DFT results

optB88-vdW run on HfS₅SeSnZr, two-dimensional crystal finished: valence band maximum below the vacuum level = 6.5 eV
DFT-PBE run on Mo6C5 in C2/m finished: unit cell dimension a = 5.356 angstrom, cell parameter along the b axis = 9.334 angstrom, unit-cell parameter c = 5.313 angstrom, theoretical density = 8.442 g/cm^3, average nearest-neighbor distance ⟨d_NN⟩ = 2.077 angstrom, angle β between the conventional lattice vectors a and c = 109.7 degrees
PET-OMat-S (machine-learned potential) run on Bi₂GeS₂Te₂, selenium-for-sulfur substitution (6-fold site) in a sheet, site fraction 1/8 finished: substitution energy = 0.0 eV
DFT-r2SCAN run on chalcopyrite MgSiAs2 in I-42d, neutral Mg-on-Si antisite, 32-atom cell (remark: doubtful: the moment doesn't fit the electron count, so bands are partly filled on this k-mesh) finished: calculated maximum bandgap in the neighbourhood of the Fermi energy = 1.427 eV, calculated HOMO-LUMO energy gap ΔE_HL = 0.000 eV [expt.: undoped MgSiAs2 (I-42d): band gap = 1.83 eV]